When cubic rubidium protactinium selenide (RbPaSe₃) (Pm3̄m) is calculated with r2SCAN+rVV10, the formation energy is -1.58 eV per atom.

When AgCl₆InRb₂ double perovskite (Fm3̄m) is calculated with r2SCAN+rVV10, the formation energy is -1.69 eV per atom.

We ran DFT (PBE) on monoclinic B₄Ge₂Mo₅Ti₅ (Cm) and found that its formation energy is -0.63 eV per atom.

As measured, PbF2 (Pnma) has a formation enthalpy of -677 kJ/mol, or -2.339 eV/atom (298.15 K, handbook compilation of thermochemical data). When hexagonal lead fluoride (PbF₂) (P6₃/mmc) is calculated with r2SCANh, the formation energy is -2.45 eV per atom.

We ran r2SCAN+rVV10 on rhombohedral platinum thorium chloride (PtTh₂Cl₂) (R3̄m) and found that its formation energy is -1.77 eV per atom.

When Tl4VCl6 (Im-3m) is calculated with r2SCAN+U+rVV10, the formation energy is -1.21 eV per atom.

When tetragonal indium tantalum nitride (InTaN₂) (I4̄2d) is calculated with DFT (r2SCAN), the formation energy is -0.56 eV per atom.

When Ti4Ni2As3 (Amm2) is calculated with DFT (r2SCAN), the formation energy is -0.86 eV per atom.

When hexagonal Ca-Ir-Ga compound CaIr₃Ga₂ (P6/mmm) is calculated with DFT (r2SCAN), the formation energy is -0.55 eV per atom.

We ran DFT (r2SCAN) on NaScP2Se6 (P2/c) and found that its formation energy is -0.82 eV per atom.

When orthorhombic lead gadolinium titanium oxide (PbGd₂TiO₆) (Cmc2₁) is calculated with DFT (r2SCAN), the formation energy is -3.09 eV per atom.

When CdThBr6 (P-31c) is calculated with DFT (r2SCAN), the formation energy is -1.62 eV per atom.

When NaSbSe2 (P2/c) is calculated with r2SCAN+rVV10, the formation energy is -0.75 eV per atom.

We ran r2SCAN+U on monoclinic barium bismuth cobalt oxide (Ba₂BiCoO₆) (C2) and found that its formation energy is -1.95 eV per atom.

When tetragonal Co₄Cr₂GeSi (P4/mmm) is calculated with DFT (PBE), the formation energy is -0.21 eV per atom.

We ran DFT (r2SCAN) on hexagonal C₂MgN₂Pt (P6₃/mmc) and found that its formation energy is -0.25 eV per atom.

When BF4K (Pnma) is measured, the formation enthalpy is -1884 kJ/mol (298 K, solution calorimetry in hydrofluoric acid). When tetragonal BF₄K (I4̄) is calculated with DFT (r2SCAN), the formation energy is -3.22 eV per atom.

When monoclinic copper titanium oxide (CuTi₂O₅) (C2/c) is calculated with r2SCAN+U, the formation energy is -2.59 eV per atom.

We ran r2SCAN+U on triclinic strontium calcium cobalt oxide (SrCaCo₂O₅) (P1) and found that its formation energy is -2.11 eV per atom.

We ran r2SCAN+rVV10 on Ba2Sr2P2Te (R-3m) and found that its formation energy is -1.51 eV per atom.

We ran DFT (r2SCAN) on rhombohedral potassium lithium nickel oxide (K₂LiNi₃O₈) (R3̄m) and found that its formation energy is -1.23 eV per atom.

When monoclinic rubidium thallium telluride (RbTlTe) (P2₁/m) is calculated with r2SCAN+rVV10, the formation energy is -0.79 eV per atom.

When trigonal barium vanadium oxide (Ba₅V₅O₁₄) (P3̄m1) is calculated with r2SCAN+U, the formation energy is -2.90 eV per atom.

We ran r2SCAN+U on monoclinic sodium nickel iron oxide (Na₂NiFe₂O₅) (P2/m) and found that its formation energy is -1.67 eV per atom.